UHfTa2C4 [P6_3/mmc, #194] by r²SCAN → cell volume per atom 12.6 Å3/atom
LiCrS2 [R-3m] by r²SCAN → cell volume per atom 15.9 Å3/atom; vs expt.: LiCrS2 (P-3m1): volume 15.57 Å³/atom (diffraction)
KNbS3 [Cmc21] by HSE06 → cell volume per atom 28.8 Å3/atom
La4Cu5Sb8 [P4mm] by r²SCAN → cell volume per atom 24.2 Å3/atom
HfFeInAl4 [P4/mmm] by r²SCAN → cell volume per atom 16.9 Å3/atom
Gd4Fe9Co5 [R-3m, #166] by PBE → cell volume per atom 15.1 Å3/atom
Ca3As4 [Fdd2, #43] by r²SCAN → cell volume per atom 24.8 Å3/atom
LiCuCr2O6 [R3] by r²SCAN → cell volume per atom 9.3 Å3/atom
LaCoBeSi2 [I-4m2, #119] by r²SCAN → cell volume per atom 16.1 Å3/atom
NaMnF4 [P2_1/c, #14] by r²SCAN+rVV10 → cell volume per atom 12.0 Å3/atom; vs expt.: volume 12.81 Å³/atom (diffraction)
KCu2O2 [Cmcm, #63] by HSE06 → cell volume per atom 14.5 Å3/atom
cristobalite-type BPO4 [I-4] by r²SCAN → cell volume per atom 10.5 Å3/atom; vs expt.: volume 10.38 Å³/atom (diffraction)